DFT results

At the r2SCAN with spin-orbit coupling level, Ga4SnSb2Se [I-42m] shows an E_inv (r2SCAN, negative for inverted bands) of 0.23 eV.

At the r²SCAN level, GaTi3N [#63] shows a theoretical density of 5.57 g/cc, a decomposition energy (negative if stable) of -63 meV atom⁻¹, an energy of cohesion of 5.50 eV per atom and a total DOS at the Fermi energy of 0.56 per eV per atom.

At the r2SCAN+rVV10 level, Zn2GeTe4 [#82] shows a pressure coefficient of the mean refractive index of 28.61 10⁻³ per GPa, a stress-optical constant C_max of 34.16 per TPa, a largest longitudinal-mode acousto-optic figure of merit of 71.60 10⁻¹⁵ s³/kg and a max. Brillouin FOM (n⁷p²/ρv) of 2230.5 10⁻⁹ m² s/kg.

According to r²SCAN, Lu2IrGe2 [C2/m] has a computed E_g of 0.00 eV.

According to r2SCAN, for the best-conducting or the mean polarisation, InNbS2 [P-6m2] (remark: above a zero of ε1 at 0.35 eV that is too damped to count) has a lowest plasmon energy for the most conductive or the average polarisation of 19.44 eV.

At the Boltzmann equation in r2SCAN+U level, BeGeN2 [Pna21] shows a κ_C/(κ_P + κ_C) at T = 300 K (r2SCAN+U phonon BTE) of 0.00 %, a ratio of κ_ph along the most conductive direction to that along the least conductive (300 K, Boltzmann equation, r²SCAN+U) of 1.06, a lowest directional κ_L at 300 K (r2SCAN+U, phonon BTE) of 65.23 W/m-K, a mean relative phonon linewidth at 300 K (BTE, r2SCAN+U) of 0.20 % and an isotropically averaged lattice contribution to the thermal conductivity at 300 K (DFT+U, r2SCAN functional) of 67.24 W/m-K.

At the r2SCANh level, Ta2O5 [#5] shows a computed E_g (direct) of 4.23 eV, a computed E_g^SOC of 3.69 eV, a theoretical density of 9.42 g/cc and a decomposition energy (negative if stable) of 423 meV atom⁻¹. Experiment gives Ta2O5 (Amm2) a band gap of 4.0 eV (powder, diffuse reflectance). Experiment gives Ta2O5 (phase not stated) a density of 8.2 g/cm³ (printed as specific gravity).

At the r²SCAN level, Ni4Sc3Ge2Si2 [#71] shows a ΔH_f of -0.78 eV per atom.

At the r²SCAN level, BiSn2Ga [#160] shows a modulus of elasticity in shear of 23 GPa and a Young's modulus of 59 GPa.

According to r2SCAN, with independent particles, Al5Ru6Np [#65] has a thin-film extinction coefficient (k) at λ = 193 nm of 1.85, a thin-film refractive index (n) at λ = 193 nm of 1.97 and a film thickness required to reach an optical density of 3 at 193 nm of 57 nm.

According to r2SCANh, Nb2Sr4O9 [#176] has a computed E_g of 5.26 eV.

According to r2SCAN+rVV10, MgSiAsP [I212121] has a piezoelectric d coefficient for hydrostatic loading of 0.0 pC/N, a maximum shear-mode piezoelectric charge coefficient of 7.3 pC/N, a k²_max (thickness-shear mode) of 1.1 % and a clamped piezoelectric film sensing FoM of 3.0 GV/m.